Compound  Space group  System  Method  Remark  Result  lab value
ordered CdS0.5Se0.5  P3m1, #156  -  PBE  without LO-TO splitting  highest Γ-point phonon frequency 248 1/cm  -
Ba2AgSb  Fm-3m  -1.5% biaxial strain in the (001) plane  optB88-vdW  -  lowest optical phonon frequency at Γ (imaginary shown as negative) 64.55 1/cm  -
AuTaN2  R-3m, #166  -  PBEsol  -  theoretical energy band gap 0.18 eV  -
ordered Zr0.5Ti0.5O2  P-4m2, #115  at 10 GPa  r2SCAN  -  theoretical direct band gap 2.908 eV  Zr0.5Ti0.5O2 (alloy, Pbcn) at ambient pressure: band gap 3.65 eV (diffuse reflectance at room temperature)
BaSrSnTiO6  Pmm2, #25  -  LDA  -  lowest optical phonon frequency at Γ (imaginary shown as negative) 72.27 1/cm; ⟨ε∞⟩ 4.971; long-wavelength index of refraction (isotropic average) 2.230  -
orthorhombic PtSi  Pnma  +1% uniaxial strain along [001]  PBEsol  -  cell length a 5.577 angstrom; b lattice parameter 3.592 angstrom; c 5.987 angstrom; density 12.36 g/cc; nearest-neighbor distance averaged over all atoms 2.427 angstrom; shortest bond length from Pt to its first coordination sphere 2.427 angstrom  PtSi (Pnma): a = 5.61, b = 3.6, c = 5.95 Å (powder, X-ray diffraction, on the paper's own axes); unstrained PtSi (MnP type, Pnma): density 12.394 g/cm³ (X-ray density)
HfZrO4  Pc  at 5 GPa  PBEsol  -  volume per atom 11.2 Å³/atom  -
LiIrAl2  Fm-3m  -  PBE  -  lowest optical phonon frequency at Γ (imaginary shown as negative) 201.1 1/cm  -
zinc-blende CdS  F-43m  -  PET-MAD-S 1.6+D3(BJ) (machine-learned potential)  -  volume per atom 25.0 Å³/atom  volume 24.81 Å³/atom (diffraction)
α-MnTe  P63/mmc  +1% uniaxial strain along [1-100]  PBE  -  cell length a 4.115 angstrom; c 6.384 angstrom; density 6.515 g/cc; nearest-neighbor distance averaged over all atoms 2.851 angstrom; shortest bond length from Te to its first coordination sphere 2.851 angstrom; maximum first-shell bond length around tellurium 2.866 angstrom  unstrained MnTe (hexagonal, P63/mmc): density 6 g/cm³ (298 K); unstrained MnTe (α, NiAs type, P63/mmc): a = 4.143 Å (293 K)
ordered Cd0.5Hg0.5Se  P-4m2, #115  at 1 GPa  LDA  -  (V − V0)/V0 -1.638 %  -
SnSeTe  -  atomically thin sheet, +1.2% biaxial strain in its plane  PW91  -  average DOS within approximately ±0.2 eV of the Fermi level 0.354 states/eV per atom; elastic strain energy 2.652 meV/atom; avg. in-plane σ2D (tension > 0) 0.663 N/m  -
Ti3Mo3C2O4  P-3m1, #164  -  PET-OMAD-S (machine-learned potential)  -  elastic modulus C44 114.4 GPa; Poisson's ratio νH in the Hill approximation 0.328; longitudinal wave speed cL in a polycrystal 7.380 km/s; vt (polycrystal) 3.737 km/s; Debye characteristic temperature from elastic data 578.4 K  -
CsTiOSe  Pmm2  -  LDA  -  average band velocity magnitude at EF 2.140 10⁵ m/s; maximum local spin moment 0.359 Bohr magnetons  -
NaAuO  Cmme, #67  -  revPBE  -  theoretical direct band gap 1.758 eV  -
ordered Ge1.5Si1.5N4  P-6, #174  -3% biaxial strain in the (0001) plane  PBEsol  -  volume per atom 10.9 Å³/atom  -